Ba2N (dibarium nitride) in R-3m | r2SCAN+D3(BJ) | lattice constant c 22.69 Å | density 4.615 g/cm³ | mean distance to the nearest neighbour 2.740 Å; vs observed: a = 4.029, c = 22.425 Å (293 K, diffraction)
PtTe2 (platinum ditelluride) in P-3m1, -1% biaxial strain in the (10-10) plane | PBE+D3(BJ) | lattice constant c 5.050 Å | density 10.45 g/cm³ | mean distance to the nearest neighbour 2.696 Å | shortest distance from Te to its first shell of neighbours 2.696 Å | longest distance from Te to its first shell of neighbours 2.707 Å | strain normal to the (10-10) plane 0.740 %; vs observed: unstrained PtTe2 (CdI2 type (C6), P-3m1): a = 4.01, c = 5.2 Å; unstrained PtTe2 (moncheite, P-3m1): density = 10.16 g/cm³
Cd2MgSe6Zn3 in P31m, +1.2% uniaxial strain along [1-100] | LDA | lattice constant c 6.711 Å | density 5.293 g/cm³ | mean distance to the nearest neighbour 2.455 Å | shortest distance from Cd to its first shell of neighbours 2.569 Å | longest distance from Cd to its first shell of neighbours 2.597 Å | mean transverse strain -0.398 %
AgCu3O2 in R-3m, at 8 GPa | PBEsol (remark: doubtful) | lattice constant c 9.086 Å
GeOs4Si3 in R3, +1.5% biaxial strain in the (11-20) plane | PBEsol | lattice constant c 8.491 Å | density 13.65 g/cm³ | mean distance to the nearest neighbour 2.395 Å | shortest distance from Os to its first shell of neighbours 2.377 Å | longest distance from Os to its first shell of neighbours 2.996 Å | strain normal to the (11-20) plane -1.072 %
BaNb2O6Sr in P4/mmm, +2% biaxial strain in the (100) plane | PBE | lattice constant c 8.333 Å | density 5.954 g/cm³ | mean distance to the nearest neighbour 2.224 Å | shortest distance from O to its first shell of neighbours 2.029 Å | longest distance from O to its first shell of neighbours 2.117 Å | strain normal to the (100) plane -0.958 %
smithsonite (zinc(II) carbonate) in R-3c, -1% biaxial strain in the (10-10) plane | PBE | lattice constant c 15.13 Å | density 4.303 g/cm³ | mean distance to the nearest neighbour 1.459 Å | shortest distance from Zn to its first shell of neighbours 2.117 Å | longest distance from Zn to its first shell of neighbours 2.153 Å; vs observed: unstrained ZnCO3 (R-3c): density = 4.4 g/cm³ (298 K); unstrained ZnCO3 (smithsonite, R-3c): a = 4.66, c = 15.02 Å
CdF6Li2Zn in R3, -1% biaxial strain in the (11-20) plane | PBEsol | lattice constant c 13.94 Å | density 4.618 g/cm³ | mean distance to the nearest neighbour 1.965 Å | shortest distance from Li to its first shell of neighbours 1.914 Å | longest distance from Li to its first shell of neighbours 2.190 Å | strain normal to the (11-20) plane 0.902 %
high quartz (silicon(IV) oxide), -1.2% biaxial strain in the (10-10) plane | PBEsol | lattice constant c 5.521 Å | density 2.399 g/cm³ | mean distance to the nearest neighbour 1.621 Å | shortest distance from Si to its first shell of neighbours 1.619 Å | longest distance from Si to its first shell of neighbours 1.623 Å | strain normal to the (10-10) plane 1.265 %; vs observed: unstrained SiO2 (high quartz, P6222): density = 2.52 g/cm³ (theoretical density, high-temperature phase); unstrained SiO2 (β-quartz, P6222): a = 4.999, c = 5.459 Å
K3SbTe4 in R3c, -1.6% uniaxial strain along [11-20] | PBE | lattice constant c 14.90 Å | density 3.836 g/cm³ | mean distance to the nearest neighbour 3.052 Å | shortest distance from Te to its first shell of neighbours 2.767 Å | longest distance from Te to its first shell of neighbours 2.775 Å | mean transverse strain 0.660 %
barium monoferrite (BaFe2S4), +1% uniaxial strain along [100] | PBE | lattice constant c 5.212 Å | density 3.980 g/cm³ | mean distance to the nearest neighbour 2.364 Å | shortest distance from S to its first shell of neighbours 2.203 Å | longest distance from S to its first shell of neighbours 2.205 Å | mean transverse strain -0.324 %; vs observed: unstrained BaFe2S4 (β, I4/m): a = 7.678, c = 5.292 Å
LaLuAl2O6 in I-42m, -2.4% biaxial strain in the (100) plane | PBEsol | lattice constant c 7.336 Å | density 7.697 g/cm³ | mean distance to the nearest neighbour 1.954 Å | shortest distance from O to its first shell of neighbours 1.832 Å | longest distance from O to its first shell of neighbours 1.904 Å | strain normal to the (100) plane 1.725 %
RbAsF6 in R-3 | r2SCAN | lattice constant c 7.483 Å | density 3.788 g/cm³ | mean distance to the nearest neighbour 1.893 Å; vs observed: c = 7.589 Å (single crystal, single-crystal X-ray diffraction)
Al2MnNi3 in P4/mmm, -0.75% uniaxial strain along [100] | PBEsol | lattice constant c 8.598 Å | density 6.715 g/cm³ | mean distance to the nearest neighbour 2.475 Å | shortest distance from Al to its first shell of neighbours 2.469 Å | longest distance from Al to its first shell of neighbours 2.487 Å | mean transverse strain 0.320 %
rhombohedral boron nitride | rVV10 (remark: doubtful) | lattice constant c 9.865 Å; vs observed: a = 2.504, c = 10.01 Å (rhombohedral, hexagonal axes)
AuInSe in P4/mmm | PBE (remark: doubtful) | lattice constant c 6.189 Å
GeSi in P-6m2, +0.8% biaxial strain in the (10-10) plane | PBE | lattice constant c 13.16 Å | density 3.740 g/cm³ | mean distance to the nearest neighbour 2.429 Å | shortest distance from Si to its first shell of neighbours 2.407 Å | longest distance from Si to its first shell of neighbours 2.458 Å | strain normal to the (10-10) plane -0.345 %
tetrataenite (FeNi), -1.5% biaxial strain in the (100) plane | PBEsol | lattice constant c 3.480 Å | density 9.034 g/cm³ | mean distance to the nearest neighbour 2.430 Å | shortest distance from Ni to its first shell of neighbours 2.430 Å | longest distance from Ni to its first shell of neighbours 2.489 Å | strain normal to the (100) plane 0.901 %; vs observed: unstrained FeNi (P4/mmm): a = 2.533, c = 3.582 Å (diffraction); unstrained FeNi (tetrataenite, P4/mmm): density = 8.275 g/cm³ (calculated from cell)
WS3 (tungsten(VI) sulfide) in P4/nmm | PBE (remark: doubtful) | lattice constant c 6.518 Å
β-Ge3N4 in P63/m, +1.5% uniaxial strain along [1-100] | PBEsol | lattice constant c 3.079 Å | density 5.216 g/cm³ | mean distance to the nearest neighbour 1.840 Å | shortest distance from Ge to its first shell of neighbours 1.838 Å | longest distance from Ge to its first shell of neighbours 1.859 Å | mean transverse strain -0.450 %; vs observed: unstrained Ge3N4 (P63/m): a = 8.038, c = 3.074 Å (powder); unstrained Ge3N4 (hexagonal): density = 5.25 g/cm³ (powder, 298 K)
LiZnSb (lithium zinc antimonide) in P4/nmm, +0.5% biaxial strain in the (100) plane | r2SCAN | lattice constant c 6.875 Å | density 5.105 g/cm³ | mean distance to the nearest neighbour 2.785 Å | shortest distance from Sb to its first shell of neighbours 2.744 Å | longest distance from Sb to its first shell of neighbours 3.083 Å; vs observed: unstrained LiZnSb (GaGeLi type, P63mc): density = 5.222 g/cm³
Pb2ZrTiO6 in I4mm | r2SCAN (remark: doubtful) | lattice constant c 8.365 Å | shortest distance from Zr to its first shell of neighbours 1.945 Å | longest distance from Zr to its first shell of neighbours 2.380 Å
Al4Cd in R-3m, +2% uniaxial strain along [11-20] | PBEsol | lattice constant c 35.86 Å | density 4.202 g/cm³ | mean distance to the nearest neighbour 2.828 Å | shortest distance from Al to its first shell of neighbours 2.804 Å | longest distance from Al to its first shell of neighbours 3.081 Å | mean transverse strain -0.884 %
AgAl2Cu in P4mm, -1.5% uniaxial strain along [100] | PBEsol | lattice constant c 7.645 Å | density 6.324 g/cm³ | mean distance to the nearest neighbour 2.655 Å | shortest distance from Ag to its first shell of neighbours 2.757 Å | longest distance from Ag to its first shell of neighbours 2.814 Å | mean transverse strain 0.554 %